| compound | space group | system | method | remark | result | experiment |
|---|---|---|---|---|---|---|
| FeVNb | Imma | +2.4% biaxial (010) strain at constant perpendicular cell length | r2SCAN | doubtful | average nearest-neighbor distance ⟨d$_{NN}$⟩ 2.591 Å; shortest Nb–X distance (X in the first shell) 2.843 Å; maximum first-shell Nb–neighbour separation r$_{max}$ 3.060 Å | - |
| L12 Ni$_3$Mn | - | uniaxially strained by -1% along [001] | PET-OMat-S (machine-learned potential) | - | mean atomic volume 11 A^3/atom | unstrained Ni3Mn (Pm-3m): volume 11.60 Å³/atom (diffraction) |
| Na2MoBr6 | R-3 | -4.5% uniaxial strain along [11-20] | LDA | - | density of states within about 0.2 eV of the Fermi energy 0.607 states/eV per atom; spin polarization around the Fermi energy 100 %; highest spin moment of any atom 1.665 μ_B | - |
| Al$_2$Mg$_6$Ba | P4/mmm | - | OFR2 | - | mean atomic volume 24 A^3/atom | - |